Calculations on V(Al)× (site 1 of 3) in monoclinic GaAlN₂ (Cm) (36-atom supercell, elemental reference states) with GGA-PBE yield a formation enthalpy of 8.92 eV.
With rev-vdW-DF2, we obtain for tetragonal RuO₂ (001) (P4₂/mnm) (10.8 Å thick film) an average DOS within approximately ±0.2 eV of the Fermi level of 0.435 states/eV per atom.
Calculations on V(B)× in tetragonal LuNi₂B₂C (I4/mmm) (supercell size: 30 atoms) with GGA-PBE yield an average DOS within approximately ±0.4 eV of the Fermi level of 0.292 states/eV per atom.
Calculations on triclinic HfZrV₂S₈ (P1) with MACE-MPA-0 (machine-learned potential) yield a formation enthalpy of -0.99 eV per atom.
With GGA-PBEsol, we obtain for cubic Sn₄Se₃S (Pm3̄m) a highest zone-center phonon frequency of the computed cell of 96.20 cm-1.
As measured, the (100) surface of Ga2O3 (C2/m) has an electron affinity of 4 eV (single crystal, (100) face, photoemission spectroscopy). Calculations on beta-Ga₂O₃ (100) (C2/m) (11.9 Å thick film) with HSE06@PBE yield a CBM depth below vacuum of 4.42 eV.
Calculations on rhombohedral ScSbSe₂Te (R3m) with r²SCAN+D3(BJ) yield a directionally averaged hole effective mass (harmonic mean) of 0.491 m_e.
With DFT-LDA, we obtain for V(Ge)× (site 3 of 3) in trigonal Si₂CGe (P3m1) (36-atom supercell, elemental reference states) (remark: doubtful: it includes the strain energy of another functional's geometry) a formation enthalpy of -0.60 eV.